Computed values

With HSE06@PBE, we obtain for 4H-ZnS (space group P63mc) (+0.8% biaxial strain in the (10-10) plane) a calculated Eg^dir of 3.360 eV. In the lab, unstrained ZnS (4H, P63mc) shows a band gap of 3.85 eV.

Calculations on Ce2TiO6 (space group P-3m1) with DFT (PBEsol) yield a calculated Eg^dir of 1.125 eV.

With B3LYP, we obtain for Si2GeO6 (space group C2) (+2.4% biaxial strain in the (001) plane, other dimensions held) a calculated Eg^dir of 7.147 eV.

Calculations on BeGeP2 (space group I-42d) (+3% uniaxial strain along [001]) with GW (G₀W₀@PBE) yield a calculated Eg^dir of 1.941 eV.

Calculations on BaPO3 (space group P21/c) (-1.5% uniaxial strain along [100]) with HSE06@PBE yield a calculated Eg^dir of 6.665 eV.

With DFT (PBEsol), we obtain for Sn2Ge3SiN8 (space group Cm) ([001] axis strained uniaxially by +2.4%) a calculated Eg^dir of 0.942 eV.

Calculations on ZnCdGa4O8 (zinc cadmium gallium oxide) (space group F-43m) (under 5 GPa pressure) with DFT-LDA yield a calculated Eg^dir of 2.156 eV.

With DFT (PBEsol), we obtain for wurtzite ZnTe (space group P6_3mc) a calculated Eg^dir of 1.288 eV. In experiments on ZnTe (P63mc), the band gap is 2.3 eV (nanostructure, micro-photoluminescence of single nanowires at room temperature).

Calculations on SiGe3O8 (space group C2) (under uniaxial strain of +2% in the [010] direction, other dimensions fixed) with HSE06 hybrid DFT yield a calculated Eg^dir of 5.779 eV.

With LAK, we obtain for InGa2Sb2As (space group Imm2) a calculated Eg^dir of 0.250 eV.

Calculations on KPCO (space group R3m) with HSE06 hybrid DFT yield a calculated Eg^dir of 4.549 eV.

Calculations on MgCdInGa3O8 (space group R3m) with HSE06@PBE yield a calculated Eg^dir of 3.492 eV.

Calculations on Ag3SnP7 (silver tin phosphide) (space group P2_1/m) (ε_biax = +3% in the (001) plane, all other strains zero) with DFT (PBEsol) yield a calculated Eg^dir of 0.602 eV.

With HSE06 hybrid DFT, we obtain for cinnabar-type HgSe a calculated Eg^dir of 1.240 eV. Experiment gives HgSe (F-43m) a band gap of 0.0 eV (zero-gap material).

Calculations on ZrNBr (space group Pmmn) with LDA (VWN) yield a calculated Eg^dir of 1.722 eV.

Calculations on Zn3SeTe2 (space group P3m1) (ε_biax = +2% in the (0001) plane, all other strains zero) with HSE06@PBE yield a calculated Eg^dir of 1.400 eV.

With HSE06@PBE, we obtain for Ga7AlAs8 (gallium aluminum arsenide) (space group P-4m2) a calculated Eg^dir of 1.393 eV.

With PBE0@PBE, we obtain for Rb3K3Au2O2 (rubidium potassium gold oxide) (space group P-4m2) a calculated Eg^dir of 2.255 eV.

With GW (G₀W₀@PBE), we obtain for HfSnO4 (hafnium tin oxide) (space group Cmmm) ((001) biaxial strain, ε = +2.4%) a calculated Eg^dir of 3.802 eV.

Calculations on a 2D sheet of WMoTe4 (tungsten molybdenum telluride) with HSE06 hybrid DFT yield a calculated Eg^dir of 1.619 eV.

Calculations on Ba2ZrSnO6 (barium zirconium tin oxide) (space group P4/mmm) with GW (G₀W₀@PBEsol) yield a calculated Eg^dir of 4.838 eV. In the lab, BaZr0.5Sn0.5O3 (alloy, Pm-3m) shows a band gap of 4.2 eV (UV-vis diffuse reflectance at room temperature).

With HSE06@PBE, we obtain for MgZn2O3 (magnesium zinc oxide) (space group Pmm2) a calculated Eg^dir of 3.034 eV. In experiments on MgZn2O3 (alloy, P63mc), the band gap is 3.99 eV (film, optical transmission).

Calculations on AlB2P3 (space group Cmcm) (under 1.5 GPa pressure) with DFT-LDA (remark: doubtful: the gap is so narrow that the bands may be crossed or inverted) yield a calculated Eg^dir of 0.521 eV.

With GW (G₀W₀@PBE), we obtain for Sc2AlN3 (scandium aluminum nitride) (space group I4/mmm) a calculated Eg^dir of 1.481 eV.

Calculations on Y3GaO6 (yttrium gallium oxide) (space group Cmc2_1) ([001] axis strained uniaxially by +0.5%) with PBE0@PBE yield a calculated Eg^dir of 6.410 eV. In experiments on unstrained Y3GaO6 (Cmc21), the band gap is 5.49 eV (powder, UV-visible absorption).

Calculations on PbSi2N4 (space group Cc) (using the GeSi2N4 cell parameters) with HSE06@PBE yield a calculated Eg^dir of 3.108 eV.

Calculations on antifluorite Li2Te (space group Fm-3m) with PBE0 yield a calculated Eg^dir of 4.455 eV.

Calculations on Mo2SSe3 (space group P3m1) ((0001) biaxial strain, ε = -0.75%) with GW (G₀W₀@PBE) yield a calculated Eg^dir of 1.752 eV.

Calculations on Al4P2AsSb (space group Pmm2) ((010) biaxial strain, ε = -3%) with DFT (PBEsol) (remark: doubtful: the gap is so narrow that the bands may be crossed or inverted) yield a calculated Eg^dir of 0.062 eV.

Calculations on La2ScInO6 (lanthanum scandium indium oxide) (space group P2_1/c) with HSEsol yield a calculated Eg^dir of 6.059 eV.

Calculations on YAlN2 (yttrium aluminum nitride) (space group P4/mmm) with r2SCAN meta-GGA yield a calculated Eg^dir of 0.837 eV.

With DFT-LDA, we obtain for AlSb (space group Pa-3) (remark: doubtful: the gap is so narrow that the bands may be crossed or inverted) a calculated Eg^dir of 0.035 eV. Measurements on AlSb (F-43m) find a smallest direct gap of 2.21 eV (298 K).